First-principles data

crystal	symmetry	system	theory	remark	result	measured
BAl₃AsSb₃	R3m, rhombohedral	-	r²SCAN	-	average volume per atom 25.0 Å^3/atom	-
CaMgIn4O8	Pm	-	HSE	-	calculated energy band gap 3.12 eV	-
Z phase (TaCrN)	-	biaxial ε∥ = +0.75%, (001) plane	GGA-PBEsol	-	average volume per atom 11.0 Å^3/atom	-
Rb₂SCl₆	Fm3̄m, cubic	-	B1WC	-	calculated energy band gap 3.04 eV	-
TeO2	C2	+3% biaxial strain in the (100) plane, other dimensions held	r²SCAN	-	lowest optical phonon frequency at Γ (imaginary shown as negative) 92.91 cm-1; one-third of the trace of the high-frequency dielectric tensor 4.294; n_avg (long-wavelength limit, mean over directions) 2.072	unstrained TeO2 (alpha, tetragonal paratellurite, P41212): electronic permittivity 5.38 (single crystal, along c, 300 K, FT-IR reflectance); unstrained TeO2 (phase not stated): refractive index 2.26 (single crystal, at 630 nm, anomalous Bragg diffraction geometry)
LiLaAg₂	R3̄m, rhombohedral	-	LDA	-	calculated energy band gap 0.00 eV	-
sodium hexabromoplatinate(IV)	R3̄, rhombohedral	-	r²SCAN+D3(BJ)	-	calculated energy band gap 1.92 eV	-
Na₅Al₂	R3̄m, rhombohedral	-	optB86b-vdW	-	average volume per atom 26.3 Å^3/atom	-
AlB3P2Sb2	Cmm2	-	LDA	-	B0 108 GPa	-
VIr	P2₁/m, monoclinic	-	GGA-PBEsol	-	average volume per atom 13.5 Å^3/atom	VIr (P4/mmm): volume 13.79 Å³/atom (diffraction)
NaSrRhF₆	P312, trigonal	-	r²SCAN+SOC	doubtful	CBM effective mass 4.54 m_e	-
Rb₂YScS₄	P3̄m1, trigonal	-	r²SCAN	-	average volume per atom 25.9 Å^3/atom	-
ZnHgSn₂As₄	I4̄, tetragonal	-	MACE-MPA-0 (machine-learned potential)	-	average volume per atom 27.8 Å^3/atom	-
ZrV₂TaN₄	P2/m, monoclinic	-	SevenNet-0 (machine-learned potential)	-	lowest optical phonon frequency at Γ (imaginary shown as negative) -164.3 cm-1	-
PtPd₂	P3̄m1, trigonal	biaxial ε∥ = +3%, (0001) plane	HSE	-	calculated energy band gap 0.00 eV	-
calcium disulfide	Immm, orthorhombic	-	r²SCAN	-	lowest optical phonon frequency at Γ (imaginary shown as negative) 144.1 cm-1	-
TaCo	Pm3̄m, cubic	-	r²SCAN	not the ground state; without LO-TO splitting	maximum zone-center phonon frequency (no LO-TO splitting) 199 cm-1	-
ScTiV2P2	I4mm	on the lattice of ScZrV2P2	r²SCAN	-	mean density of states in a window of roughly ±0.2 eV centred on EF 0.401 states/eV per atom	-
InAl2As3	Imm2	-	r²SCAN	-	average volume per atom 24.5 Å^3/atom	-
W₃Co	Pm3̄n, cubic	-	MACE-MPA-0 (machine-learned potential)	-	enthalpy of formation 0.10 eV/atom	-
tistarite (titanium(III) oxide)	-	-	r²SCAN	-	crystallographic density Dx 4.628 g/cm3; average nearest-neighbor distance 2.013 angstrom; length of lattice vector a 5.095 angstrom; c 13.77 angstrom; average distance d_avg from Ti to the 6 nearest atoms 2.037 angstrom	density 4.6 g/cm³ (hexagonal, theoretical density), a = 5.148, c = 13.636 Å (298 K)
InGa₃PSb₃	Pmm2, orthorhombic	-	HSE	-	average volume per atom 28.0 Å^3/atom	-
TiMo₃CN₃	P3m1, trigonal	-	r²SCAN	-	length of lattice vector a 2.866 angstrom; c 11.24 angstrom; crystallographic density Dx 8.094 g/cm3; average nearest-neighbor distance 2.154 angstrom	-
TiCo2Al	Fm-3m	on the lattice of TiAg2Al	MACE-MPA-0 (machine-learned potential)	without LO-TO splitting	maximum zone-center phonon frequency (no LO-TO splitting) 180 cm-1	-